Calculated properties

ordered Cd0.8Mg0.2Se0.2Te0.8 (#119) was studied in r²SCAN+rVV10+SOC, where its volume equals 33.0 Å³/atom.
Within HSE06 hybrid DFT, Rh5Ge3 (#65) is found to have a volume of 13.8 Å³/atom.
CoTe5 (#10) was studied in r2SCAN meta-GGA (remark: doubtful), where its volume equals 29.8 Å³/atom.
SrRuFeB2 (#119) was studied in r2SCAN meta-GGA, where its volume equals 15.7 Å³/atom.
WTa2S5Te (#8) was studied in HSE06+D3(BJ), where its volume equals 19.0 Å³/atom.
Within r²SCAN+D3(BJ), TiMoS4 (R3m) (-0.8% uniaxial strain along [1-100]) is found to have a volume of 18.3 Å³/atom.
Within DFT-LDA, ordered Sn0.25Si0.75 (#44) is found to have a volume of 22.5 Å³/atom.
Within DFT (PBEsol), AgCo2Al3 (P4/mmm) is found to have a volume of 12.8 Å³/atom.
Within HSE06 hybrid DFT, Sr2AgAs (R-3m) is found to have a volume of 35.2 Å³/atom.
ZrVNb2N4 (#156) was studied in TPSS, where its volume equals 10.7 Å³/atom.
Within r2SCAN meta-GGA, Cu2HgSiSeTe3 (#8) (-1.2% axial strain in the [100] direction) is found to have a volume of 26.5 Å³/atom.
In the lab, ZnTe (F-43m) shows a volume of 28.22 Å³/atom (diffraction). Within r2SCAN meta-GGA, ZnTe (#181) is found to have a volume of 25.9 Å³/atom.
Within DFT-LDA, Ga2SSe2 (#44) ((001) biaxial strain, ε = +1%) is found to have a volume of 22.9 Å³/atom.
Within SCAN+rVV10, Ga2At3 (I41/amd) (+1.5% biaxial strain in the (110) plane) is found to have a volume of 36.3 Å³/atom.
Within r2SCAN meta-GGA, Mg2PtRhCu4 (#139) is found to have a volume of 13.4 Å³/atom.
Within HSE06 hybrid DFT, ordered PbS0.8Te0.2 (#166) is found to have a volume of 28.0 Å³/atom.
Cs2ZnGeCl6 (#225) was studied in PBEsol+D3(BJ), where its volume equals 25.4 Å³/atom.
AgIn3P2Se2 (P-4m2) was studied in DFT-LDA, where its volume equals 25.5 Å³/atom.
Within PET-OMat-S (machine-learned potential), ordered Sc0.5In0.5N (#10) is found to have a volume of 12.3 Å³/atom.
Within r2SCAN meta-GGA, Ca2RuGa3 (#166) is found to have a volume of 18.9 Å³/atom.
Mg5ZnS3Se3 (R3) was studied in MACE-MPA-0 (machine-learned potential), where its volume equals 24.6 Å³/atom.
Within WC, ordered Mg0.25Cd0.75O (#65) is found to have a volume of 12.3 Å³/atom.
RbK4AuP2 (#166) was studied in DFT (PBEsol), where its volume equals 29.9 Å³/atom.
AgAlSeTe (#9) was studied in r2SCAN meta-GGA, where its volume equals 27.6 Å³/atom.